DFT results

Compound	Symmetry	Functional	Remark	Result	measured
MgMn2N2	C2/m, monoclinic	r²SCAN	-	maximum local moment m_max 2.94 Bohr magnetons; magnetisation μ_0M 0.00 T; absolute value of the spin polarization at E_F 0.0 %; ferromagnetic stabilization energy relative to the lowest competing magnetic order -423 meV per magnetic atom	-
Cs2NaCuCl6	Fm-3m	r²SCAN	-	maximum local moment m_max 0.83 Bohr magnetons; magnetisation μ_0M 0.00 T; ferromagnetic stabilization energy relative to the lowest competing magnetic order -19 meV per magnetic atom	-
CoCuF6Rb	Cc, monoclinic	r²SCAN	-	maximum local moment m_max 2.98 Bohr magnetons; magnetisation μ_0M 0.00 T; ferromagnetic stabilization energy relative to the lowest competing magnetic order -34 meV per magnetic atom	-
MnO3Rh	C2, monoclinic	r²SCAN+U	the magnetic order is undecided	maximum local moment m_max 3.50 Bohr magnetons; magnetisation μ_0M 0.89 T; absolute value of the spin polarization at E_F 100 %; ferromagnetic stabilization energy relative to the lowest competing magnetic order 2 meV per magnetic atom	-
F4IrO	C2/c, monoclinic	HSE06+D3	-	maximum local moment m_max 1.15 Bohr magnetons; magnetisation μ_0M 0.00 T; ferromagnetic stabilization energy relative to the lowest competing magnetic order -198 meV per magnetic atom	-
NbMnAs	Pnma	DFT-LDA	the magnetic order is undecided	maximum local moment m_max 0.92 Bohr magnetons; magnetisation μ_0M 0.26 T; absolute value of the spin polarization at E_F 53 %; ferromagnetic stabilization energy relative to the lowest competing magnetic order 4 meV per magnetic atom	-
LaAc3Fe4O12	Im-3	r²SCAN+U	-	maximum local moment m_max 3.90 Bohr magnetons; magnetisation μ_0M 0.00 T; ferromagnetic stabilization energy relative to the lowest competing magnetic order -296 meV per magnetic atom	-
F7Li3Mn	R3m, rhombohedral	r²SCAN+U	the magnetic order is undecided	maximum local moment m_max 2.48 Bohr magnetons; magnetisation μ_0M 0.00 T; ferromagnetic stabilization energy relative to the lowest competing magnetic order 0.0 meV per magnetic atom	-
BIr2Pt5	P-6m2, hexagonal	r²SCAN	-	maximum local moment m_max 0.11 Bohr magnetons; magnetisation μ_0M 0.05 T; absolute value of the spin polarization at E_F 4 %; ferromagnetic stabilization energy relative to the lowest competing magnetic order 0.0 meV per magnetic atom	-
Ni3O6Te	P-1, triclinic	r²SCAN+U	-	maximum local moment m_max 1.71 Bohr magnetons; magnetisation μ_0M 0.00 T; ferromagnetic stabilization energy relative to the lowest competing magnetic order -15.7 meV per magnetic atom	Ni3O6Te (R3): ordered moment = 1.93 μB (for Ni, 1.5 K, neutron powder diffraction)
MnCr2O5	C2/c	r²SCAN+U	-	maximum local moment m_max 2.56 Bohr magnetons; magnetisation μ_0M 0.00 T; ferromagnetic stabilization energy relative to the lowest competing magnetic order -8.7 meV per magnetic atom	-
CuFeO5V	C2/c, monoclinic	r²SCAN	-	maximum local moment m_max 3.81 Bohr magnetons; magnetisation μ_0M 0.00 T; ferromagnetic stabilization energy relative to the lowest competing magnetic order -56 meV per magnetic atom	-
FeMnNaO4	Pc, monoclinic	r²SCAN+U	the magnetic order is undecided	maximum local moment m_max 3.96 Bohr magnetons; magnetisation μ_0M 0.28 T; ferromagnetic stabilization energy relative to the lowest competing magnetic order -29 meV per magnetic atom	-
KMo2Se4	Pmm2, orthorhombic	r²SCAN	-	maximum local moment m_max 0.59 Bohr magnetons; magnetisation μ_0M 0.00 T; ferromagnetic stabilization energy relative to the lowest competing magnetic order -6 meV per magnetic atom	-
Mn3Ni2O8	R-3m, rhombohedral	r²SCAN	-	maximum local moment m_max 2.56 Bohr magnetons; magnetisation μ_0M 0.77 T; ferromagnetic stabilization energy relative to the lowest competing magnetic order -76 meV per magnetic atom	-
TiVMn3	P4/nmm	r²SCAN	-	maximum local moment m_max 3.28 Bohr magnetons; magnetisation μ_0M 0.00 T; absolute value of the spin polarization at E_F 0.0 %	-
MnPdSi	P-62m	GGA-PBE	-	maximum local moment m_max 3.21 Bohr magnetons; magnetisation μ_0M 0.86 T; absolute value of the spin polarization at E_F 54 %; ferromagnetic stabilization energy relative to the lowest competing magnetic order 67 meV per magnetic atom	-
Co3Li4NiO8	R-3m, rhombohedral	r²SCAN	-	maximum local moment m_max 1.05 Bohr magnetons; magnetisation μ_0M 0.09 T; absolute value of the spin polarization at E_F 100 %; ferromagnetic stabilization energy relative to the lowest competing magnetic order 15 meV per magnetic atom	-
FeNa4O5	P-1, triclinic	r²SCAN+U	-	maximum local moment m_max 2.60 Bohr magnetons; magnetisation μ_0M 0.00 T; ferromagnetic stabilization energy relative to the lowest competing magnetic order -21 meV per magnetic atom	-
USbS	P4/nmm	r²SCAN	the magnetic order is undecided	maximum local moment m_max 2.54 Bohr magnetons; magnetisation μ_0M 0.44 T; absolute value of the spin polarization at E_F 73 %; ferromagnetic stabilization energy relative to the lowest competing magnetic order 1 meV per magnetic atom	-
MnMoO4	I4_1/a, tetragonal	HSE	-	maximum local moment m_max 4.40 Bohr magnetons; magnetisation μ_0M 0.00 T; ferromagnetic stabilization energy relative to the lowest competing magnetic order -6 meV per magnetic atom	-
A-site-ordered perovskite CaCu3Mn4O12	-	r²SCAN	-	maximum local moment m_max 2.42 Bohr magnetons; magnetisation μ_0M 0.57 T; ferromagnetic stabilization energy relative to the lowest competing magnetic order 15 meV per magnetic atom	-
Co2La	R-3m, rhombohedral	GGA-PBE	-	maximum local moment m_max 1.07 Bohr magnetons; magnetisation μ_0M 0.00 T; absolute value of the spin polarization at E_F 0.0 %; ferromagnetic stabilization energy relative to the lowest competing magnetic order -12 meV per magnetic atom	-
EuGa2	Fd-3m, cubic	GGA-PBE	-	maximum local moment m_max 6.79 Bohr magnetons; magnetisation μ_0M 0.00 T; absolute value of the spin polarization at E_F 0.0 %; ferromagnetic stabilization energy relative to the lowest competing magnetic order -3 meV per magnetic atom	-
NaO5V2	Cmcm, orthorhombic	r²SCAN+U	-	maximum local moment m_max 0.39 Bohr magnetons; magnetisation μ_0M 0.00 T; ferromagnetic stabilization energy relative to the lowest competing magnetic order -6 meV per magnetic atom	-
Fe3Zn	Pm-3m, cubic	GGA-PBE	-	maximum local moment m_max 2.51 Bohr magnetons; magnetisation μ_0M 1.76 T; absolute value of the spin polarization at E_F 24 %; ferromagnetic stabilization energy relative to the lowest competing magnetic order 85 meV per magnetic atom	-
rock-salt GdTe	-	r²SCAN	-	maximum local moment m_max 7.15 Bohr magnetons; magnetisation μ_0M 0.00 T; absolute value of the spin polarization at E_F 0.0 %; ferromagnetic stabilization energy relative to the lowest competing magnetic order -55 meV per magnetic atom	-
LiCr3O6	R3	r²SCAN+U	-	maximum local moment m_max 2.20 Bohr magnetons; magnetisation μ_0M 0.87 T; absolute value of the spin polarization at E_F 100 %; ferromagnetic stabilization energy relative to the lowest competing magnetic order 10.5 meV per magnetic atom	-
Rb2Ba2Bi3	I213	r²SCAN	-	maximum local moment m_max 0.36 Bohr magnetons; magnetisation μ_0M 0.00 T; absolute value of the spin polarization at E_F 0.0 %; ferromagnetic stabilization energy relative to the lowest competing magnetic order -25 meV per magnetic atom	-
GaGdPt	Pnma, orthorhombic	r²SCAN	-	maximum local moment m_max 7.08 Bohr magnetons; magnetisation μ_0M 0.00 T; absolute value of the spin polarization at E_F 0.0 %; ferromagnetic stabilization energy relative to the lowest competing magnetic order -7 meV per magnetic atom	-
Ho5In3	I422, tetragonal	r²SCAN	4f moments left out	maximum local moment m_max 0.39 Bohr magnetons; magnetisation μ_0M 0.05 T; absolute value of the spin polarization at E_F 5 %	-
YCrO4	I41/a	r²SCAN+U	the magnetic order is undecided	maximum local moment m_max 0.80 Bohr magnetons; magnetisation μ_0M 0.00 T; ferromagnetic stabilization energy relative to the lowest competing magnetic order 0.0 meV per magnetic atom	-